How well do first-principles methods describe Er5Si4 (Pnma)?

Volume. Calculations give 22.29 Å³/atom with r²SCAN. Measurements give 22.07 Å³/atom (diffraction).

Density. Calculations give 7.85 g/cm³ with r²SCAN. Measurements give 7.983 g/cm³ (X-ray).